DFT results

When Li4F3 in R-3m is calculated with r2SCAN+rVV10, the min. optical phonon freq. (Γ point) is 102 cm⁻¹ and the ω_max(Γ) without LO-TO splitting is 630 cm⁻¹.

When InAl2N3 in Cmc21 is calculated with Boltzmann equation in r2SCAN, the proportion of κ_L due to wave-like phonon tunnelling at room temperature (Boltzmann equation, r2SCAN) is 0.00 %, the r2SCAN Boltzmann-transport lattice thermal conductivity anisotropy (highest/lowest direction) at room temperature is 1.07, the minimum over directions of the r2SCAN lattice thermal conductivity (LTC) at room temperature is 61.2 W/m-K, the average phonon linewidth-to-frequency ratio at room temperature from the Boltzmann transport equation with r2SCAN is 0.40 % and the κ_l,avg (300 K, phonon BTE, r2SCAN) is 63.80 W/m-K.

We ran DFT-r2SCAN on Co3B2 in No. 127 and found that its V/N is 8 Å³ per atom.

When Cs2HgAlBr6 in No. 225 is calculated with r2SCAN+rVV10, the magnetization M is 0.0 μ_B/atom.

We ran DFT-r2SCAN on the (10-12) surface of HfMoC2 in P63/mmc and found that its work function Φ is 4.6 eV.

We ran AMSET without the carriers' screening of phonons (r2SCAN's bands fitted to HSE06's, with spin-orbit coupling) on MgZnTeSe in No. 160 and found that its ratio of POP to total scattering rate for holes in the pristine crystal at T = 600 K is 93 %, its best-to-worst-axis S²σ ratio at 600 K from AMSET, at the hole concentration that maximises the best-axis S²σ is 43.4, its maximum p-type power factor along the best axis at 600 K from AMSET is 8.2 μW/(cm K²), its electrical conductivity σ computed with AMSET for 10¹⁹ cm⁻³ hole doping at 600 K is 34 S/cm and its hole mobility at p = 10¹⁹ cm⁻³ and 600 K (AMSET) is 21 cm²/Vs.

When AsTe in No. 225 is calculated with DFT-PBEsol, the intrinsic (phonon-limited) resistivity along the easy transport direction at room temperature is 9.92 μΩ·cm, the ρ_max/ρ_min over crystal directions is 1.00, the ρ_ph(77 K) from Ziman's resistivity formula is 1.97 μΩ·cm, the relative temperature coefficient of the electron-phonon resistivity, d(ln ρ)/dT, at room temperature is 0.346 % per K, the Drude relaxation time at room temperature is 3.8 fs and the unscreened plasma energy ħω_p calculated with the PBEsol functional is 11.47 eV.

When Bi3B5O12 in No. 62 is calculated with DFT-r2SCAN (remark: or more), the electron effective mass in the heaviest direction is 50 m₀.

When mcbirneyite (copper(II) orthovanadate) is calculated with r2SCAN+U, the bulk elastic modulus is 78 GPa. When it is measured, the bulk modulus is 52 GPa (high-pressure synchrotron X-ray diffraction).

We ran DFT-HSE06 on Cd2P2Se6 (cadmium phosphorus triselenide) in No. 148 and found that its calculated direct band gap is 2.43 eV.

We ran Ziman's formula (on r2SCAN's electron-phonon coupling, with PBEsol's spin-orbit correction) on PdSnSe2 in No. 31 and found that its temperature coefficient of the phonon-limited resistivity at room temperature (r2SCAN, with any spin-orbit correction) is 0.352 % per K.

We ran DFT-r2SCAN on Lu5Ge3 in P63/mcm and found that its V/N is 23 Å³ per atom.

We ran HSE06, intrinsic part, bands filled at 300 K on Pt3Se2 in R32 and found that its spin-Hall conductivity (SHC) at the HSE06 level is 306 ħ/e S/cm and its HSE06 spin Hall conductivity with spin polarization parallel to the spin current is 101 ħ/e S/cm.

We ran r2SCANh, of the electrons alone, at long wavelengths on BaErAgS3 in No. 12 and found that its optical anisotropy Δn is 0.026 and its refractive index (RI) is 2.385.

When KCrO2 (potassium chromite) in No. 166 is calculated with HSE06 with independent particles, at long wavelengths, the static birefringence Δn (HSE06, IPA) is 0.110 and the zero-frequency refractive index n(0) from HSE06 bands in the IPA is 1.93.

When Ba4TiO6 in No. 167 is calculated with G0W0 with spin-orbit coupling, the calculated bandgap is 4.4 eV.

When the LaBiO2I2(001) surface in No. 99 is calculated with r2SCAN+D4, the surface energy σ is 0.1 J/m2.

When MgVO3 in No. 63 is calculated with r2SCAN, at 300 K with vibrations, the r2SCAN volume at room temperature including vibrational effects is 13.96 Å³ per atom. As measured, MgVO3 (Cmmm) has a volume of 13.88 Å³/atom (diffraction).

We ran r2SCAN+rVV10 on olivine-type lithium magnesium orthophosphate and found that its calculated bandgap is 6.5 eV.

We ran DFT-r2SCAN on double perovskite strontium yttrium tantalate and found that its formation enthalpy is -3.5 eV/atom.

We ran r2SCAN+U on CuCo2SiO5 in No. 12 and found that its V/N is 12 Å³ per atom.

When LaScHg in P4/nmm is calculated with DFT-r2SCAN, the magnetization M is 0.0 μ_B/atom.

When Hf3TiC4 in No. 221 is calculated with DFT-r2SCAN, the ρ is 10.95 g/cm³, the energy above the convex hull of competing phases is 47 meV per atom, the atomisation energy per atom is 7.79 eV/atom and the electronic density of states at the Fermi level N(E_F) is 0.12 per eV per atom.

When Nd2Rh3Al9 in Cmcm is calculated with the free ion's multiplets, the effective magnetic moment of the free f ion at room temperature is 3.7 μB.

When BaTaS3 in No. 194 is calculated with DFT-r2SCAN, the ρ is 5.82 g/cm³, the energy above the convex hull of competing phases is 14 meV per atom, the atomisation energy per atom is 5.53 eV/atom and the electronic density of states at the Fermi level N(E_F) is 0.23 per eV per atom. Measurements on it find a density of 5.8 g/cm³ (hexagonal, BaVS3 type).

We ran an optimally tuned hybrid with spin-orbit coupling on zincblende zinc monosulfide and found that its calculated bandgap is 3.9 eV. Experimentally, it has a band gap of 3.6 eV (β, 0 K).

We ran Boltzmann equation in r2SCAN+U on Pt4V2O9 in No. 15 and found that its κ_C/(κ_P + κ_C) at room temperature (r2SCAN+U phonon BTE) is 3.57 % and its average phonon linewidth-to-frequency ratio at room temperature from the Boltzmann transport equation with r2SCAN+U is 1.12 %.

We ran r2SCAN+rVV10 on Sc3AuO in No. 140 and found that its shear modulus μ is 74 GPa and its Young's modulus of elasticity is 186 GPa.

When Ag4HgGe2S7 in Cc is calculated with DFT-r2SCAN, the magnetization M is 0.0 μ_B/atom.

When the SrCaCu(PO4)2(001) surface in No. 2 is calculated with r2SCAN+U, the surface energy σ is 0.7 J/m2.

We ran DFT-r2SCAN on IrCu in No. 129 and found that its V/N is 13 Å³ per atom.

We ran DFT-r2SCAN on CuAlGeS4 in No. 82 and found that its largest eigenvalue of κ_lat (r2SCAN, phonon BTE, T = 300 K) is 11.18 W/m-K.